DFT results

Calculations on MgPd5P [P4/mmm] with r²SCAN yield a mass density of 9.246 g/cm3, an average nearest-neighbour interatomic distance of 2.508 angstrom, a lattice parameter a of 3.905 angstrom, a c-axis length of 6.918 angstrom and a mean distance d_avg of the 8 nearest atoms from the P site of 2.407 angstrom.
With Stillinger-Weber (force field), we obtain for HgZn3S4 [Cm] (at 1.5 GPa) a volume of 20.8 Å3/atom.
Calculations on trigonal Au₂MgSrGe₂ [P-3m1, no. 164] with PET-OMAD-S (machine-learned potential) yield a softest optical mode frequency at q = 0 (negative if unstable) of 51.39 cm^-1.
With HSE06, we obtain for tetragonal Zn₃SrSi [I4mm, no. 107] (remark: doubtful) a DOS near E_F (about ±0.2 eV) of 0.249 states/eV per atom.
With SCAN, we obtain for hexagonal ZrN [P6₃/mmc, no. 194] an enthalpy of formation of -1.96 eV per atom. Experimentally, ZrN (Fm-3m) has a formation enthalpy of -87 kcal/mol (298 K).
Calculations on trigonal AuAg₂Li₃At₆ [P31m, no. 157] with N12 yield a volume of 36.8 Å3/atom.
With rVV10, we obtain for monoclinic Al₂S₃ [C2/m, no. 12] (remark: without LO-TO splitting) a highest Γ-point phonon frequency of 520 cm^-1.
Calculations on orthorhombic SeO₂ [Pmc2₁, no. 26] with rVV10 (remark: without LO-TO splitting) yield a highest Γ-point phonon frequency of 856 cm^-1.
With PET-MAD-S 1.6 (machine-learned potential), we obtain for MgScHf [I4mm] a volume of 22.9 Å3/atom.
Calculations on La2Rh [R-3m] with r²SCAN yield a DOS near E_F (about ±0.2 eV) of 1.044 states/eV per atom, a mean Fermi velocity ⟨v_F⟩ of 3.598 10⁵ m/s, a direction-averaged Drude plasma frequency of 3.903 eV, an ab-plane unscreened plasma frequency of 4.113 eV, a Drude plasma energy ħω_p along the c axis of 3.445 eV and a direction-averaged ρλ of 13.68 10⁻¹⁶ Ω m².
With Hartree-Fock, we obtain for Ca2V2O7 [P-1] (+3% uniaxial strain along [010]) a calculated direct band gap of 13.43 eV. Measurements on unstrained Ca2V2O7 (P-1) find a band gap of 2.67 eV (powder, UV-visible absorption edge).
Calculations on monoclinic Cu₃SrBa₂O₆ [C2/m, no. 12] (biaxially strained by +0.8% in the (100) plane) with GGA-PBEsol (remark: doubtful: the average over energy may be far from the value at the Fermi level itself, and can even change the other way) yield a DOS near E_F (about ±0.4 eV) of 0.294 states/eV per atom.
With GGA-PBEsol, we obtain for WAl [P4/nmm] a DOS near E_F (about ±0.2 eV) of 0.475 states/eV per atom and a mean Fermi velocity ⟨v_F⟩ of 4.554 10⁵ m/s.
With r²SCAN, we obtain for Ba2CdWO6 [I4/m] an enthalpy of formation of -2.67 eV per atom.
Calculations on trigonal MoWNbO₉ [P3m1, no. 156] with r2SCAN-L yield a net magnetic moment μ of 0.00 μ_B/atom.
Calculations on tetragonal MgSiN₂ [I-42d, no. 122] (at 15 GPa) with GLLB-SC yield a calculated band gap of 6.63 eV. In the lab, MgSiN2 (Pna21) at ambient pressure shows a band gap of 5.6 eV (X-ray emission and absorption).
With LDA, we obtain for orthorhombic AlScMgS₄ [Imma, no. 74] (remark: doubtful: it includes the strain energy of another functional's geometry) an enthalpy of formation of -1.60 eV per atom.
With LAK, we obtain for cubic InAgLaSr [F-43m, no. 216] a DOS near E_F (about ±0.2 eV) of 0.712 states/eV per atom and a mean Fermi velocity ⟨v_F⟩ of 4.080 10⁵ m/s.
With BEEF-vdW, we obtain for Cu2In3 [P-3m1] a volume of 21.1 Å3/atom.
Calculations on trigonal ordered Mg₀.₅Zn₀.₅Se [P3m1, no. 156] with LDA yield a direction-averaged hole mass m_h (harmonic mean) of 0.335 mₑ and a total energy with respect to the P-4m2 structure of 4.39 meV per atom.
With HSE12, we obtain for Cd3Pt4Zn [I4/mmm] a volume of 16.4 Å3/atom.
With GGA-PBEsol, we obtain for monoclinic ordered BeZn₀.₅Cd₀.₅Se₂ [Pc, no. 7] a highest Γ-point phonon frequency of the simulation cell of 512.8 cm^-1, a mixing energy relative to BeZnSe₂ and BeCdSe₂ in the Pna21 structure of 5.302 meV per atom and a direction-averaged hole mass m_h (harmonic mean) of 0.387 mₑ.
With r2SCAN+SOC, we obtain for orthorhombic ZnPt₂Rh [Cmmm, no. 65] (biaxially strained by -4.5% in the (001) plane) (remark: doubtful) a DOS near E_F (about ±0.2 eV) of 0.735 states/eV per atom.
Calculations on Pt2Au [I4/mmm] with GGA-PBEsol yield a phonon-limited in-plane resistivity ρ_ab at 300 K of 9.968 μΩ·cm, an e-ph resistivity at 300 K (I ∥ c) of 11.32 μΩ·cm, a λ_e-ph of 0.345 and an electronic mean free path at T = 300 K of 8.030 nm.
With LDA, we obtain for B2 RuSc a volume of 15.5 Å3/atom. In the lab, it shows a volume of 16.43 Å³/atom (diffraction).
Calculations on monoclinic TlNaS₃ [Cm, no. 8] with HSE06 yield a calculated band gap of 1.90 eV.
Calculations on rhombohedral GaMg₃Ba₂ [R-3m, no. 166] with GGA-PBEsol yield an enthalpy of formation of -0.18 eV per atom.
Calculations on MgAlPSe [R3m] with PET-OMat-S (machine-learned potential) (remark: without LO-TO splitting) yield a highest Γ-point phonon frequency of 395 cm^-1.
With GGA-PBEsol, we obtain for Si2GeO6 [Cm] a one-third of the trace of the high-frequency dielectric tensor of 3.629 and a mean long-wavelength refractive index of 1.905.
With PET-MAD-S 1.6 (machine-learned potential), we obtain for trigonal VTaN [P-3m1, no. 164] a volume of 11.9 Å3/atom.
With rVV10, we obtain for Hf2Ti2SSe7 [P3m1] (-1% biaxial strain in the (0001) plane) a volume of 23.5 Å3/atom.
Calculations on orthorhombic LaSrSi₂ [Cmcm, no. 63] with GGA-PBEsol yield a volume of 26.0 Å3/atom.